First-principles data

- rutile GeO2 (space group P42/mnm): DFT-LDA (remark: doubtful: it includes the strain energy of another functional's geometry) structural energy difference relative to the P21/c form -168.6 meV per atom
- ordered Rb0.75K0.25I (space group Cmmm): SCAN calculated E_g (direct) 4.401 eV
- LaZr2NbO8 (space group I-4): HSE ΔE_f -3.34 eV/atom
- Ag2HgGeTe4 (space group I-42m): PET-OMAD-S (machine-learned potential) frequency of the lowest Γ-point optical mode (negative values denote imaginary frequencies) 22.93 cm⁻¹, average lattice thermal conductivity at 300 K 0.747 W/mK, in-plane (⊥ c) lattice thermal conductivity at 300 K 0.759 W/mK, lattice contribution to the c-axis thermal conductivity at 300 K 0.725 W/mK, orientation-averaged phonon thermal conductivity at 300 K for isotopically pure material 0.751 W/mK
- Ta2HfSi2C5 (space group P3m1): r²SCAN mean atomic volume 12.9 Å³/atom
- NbWMoSi6 (space group Fmm2): r²SCAN+SOC mean atomic volume 13.8 Å³/atom
- Li2AlGaSe4 (space group I-4): GGA-PBEsol reciprocal of the direction-averaged inverse hole effective mass 0.491 m_e, G_H 17.01 GPa, E_VRH 44.57 GPa, elastic tensor component C11 54.99 GPa, elastic tensor component C12 25.73 GPa
- beta-molybdenum digermanide (space group I4/mmm), -3.6% [100] uniaxial strain: GGA-PBEsol mean atomic volume 14.6 Å³/atom; vs experiment: unstrained MoGe2 (Pnma): volume = 15.65 Å³/atom (diffraction)
- stannite CZGSe (space group I-42m), -2.4% [100] uniaxial strain: DFT-LDA mean atomic volume 20.8 Å³/atom; vs experiment: unstrained Cu2ZnGeSe4 (I-42m): volume = 21.73 Å³/atom (diffraction)
- MgHg2S3 (space group Cc): B3PW91 calculated bandgap energy 1.91 eV
- Li2Nb2Se3S (space group P3m1): DFT-LDA mean atomic volume 16.6 Å³/atom
- ordered LaGa0.5Al0.5 (space group R3m): HSE06+D3(BJ) bulk modulus 42 GPa
- Pb3Sn2Se4Te (space group R3m), +6.75% [0001]/[1-100] shear strain: PET-MAD-S 1.6 (machine-learned potential) (remark: without LO-TO splitting) top zone-centre optical mode 171 cm⁻¹
- GaBAs2 (space group P-4m2), under an applied pressure of 12 GPa: HSE calculated E_g (direct) 1.206 eV
- Cs2ZrBr3Cl3 (space group P1): DFT-LDA m_e* 1.63 m_e
- Heusler ScAu2Al: GGA-PBEsol mean free path of electrons at 300 K 3.017 nm
- PtNi (space group R-3m), fixed CuNi cell: TM magnetic moment per atom 0.43 Bohr magnetons per atom; vs experiment: unstrained PtNi (disordered, Fm-3m): saturation moment per atom = 0.25 μB (disordered, vibrating sample magnetometer)
- Mn2CdGe (space group I4mm): r²SCAN (remark: doubtful: the cells may be in different spin or electronic states, so their differences needn't come from the stated change) ΔE_f 0.35 eV/atom
- SrCaMgAs2 (space group Cmc21): GGA-PBEsol m_e* 0.31 m_e
- ordered Ga0.25Al0.75As (space group P-43m), (001)-plane biaxial strain: +1.5%: optB86b-vdW calculated bandgap energy 0.94 eV; vs experiment: unstrained Ga0.25Al0.75As (alloy, F-43m): band gap = 2.0 eV (300 K, indirect, Schottky barrier photoresponse)
- MgTiCu4 (space group F-43m): GGA-PBEsol (remark: without LO-TO splitting) top zone-centre optical mode 347 cm⁻¹
- Ti4WRu3 (space group P4/mmm), fixed Ti4WCo3 cell: SevenNet-l3i5 (machine-learned potential) (remark: without LO-TO splitting) top zone-centre optical mode 306 cm⁻¹
- Cs2MgZnSTe2 (space group Cm): DFT-LDA (remark: doubtful: it includes the strain energy of another functional's geometry) ΔE_f -1.01 eV/atom
- In4AlBi3Sb2 (space group C2): r²SCAN mixing energy relative to In4AlSb5 and In4AlBi5 in the I-4 structure 2.434 meV per atom
- ordered Si0.5Ge0.25Sn0.25 (space group R3m): GFN1-xTB (tight binding) mean atomic volume 24.6 Å³/atom
- wurtzite indium(III) antimonide, +1.8% [1-100]/[0001] shear strain: HSE (remark: doubtful: the gap is so narrow that the bands may be crossed or inverted) calculated bandgap energy 0.11 eV; vs experiment: unstrained InSb (F-43m): band gap = 0.16 eV
- AlGaPN (space group I-4m2): HSE (remark: doubtful: the cell and its end members may not have kept one structure) mixing energy relative to Ga2PN and Al2PN in the P4/mmm structure 11.99 meV per atom
- Sr2SiO4 (strontium orthosilicate) (space group I4/mmm): PBEsol+D3 frequency of the lowest Γ-point optical mode (negative values denote imaginary frequencies) 153.8 cm⁻¹
- wurtzite magnesium selenide, (10-10)-plane biaxial strain: +2.4%: r²SCAN strain energy 6.827 meV per atom, mean biaxial stress (tension positive) 1.756 GPa
- Cu2ZnGeSeSTe2 (space group Cm), fixed Cu2ZnSiSeSTe2 cell: r²SCAN near-Fermi-level density of states (DOS, window half-width ≈ 0.2 eV) 0.056 states/eV per atom
- MgO (magnesia) (space group P42/mnm), -1.5% [110] uniaxial strain: DD-r²SCANH calculated E_g (direct) 7.033 eV; vs experiment: unstrained MgO (rock-salt, Fm-3m): band gap = 7.8 eV (approximate)
- Ni4SnSiO8 (space group F-43m), under an applied pressure of 8 GPa: PBEsol+SOC largest atomic spin magnetic moment 1.537 Bohr magnetons, largest single-atom μ_orb (magnitude) 0.136 Bohr magnetons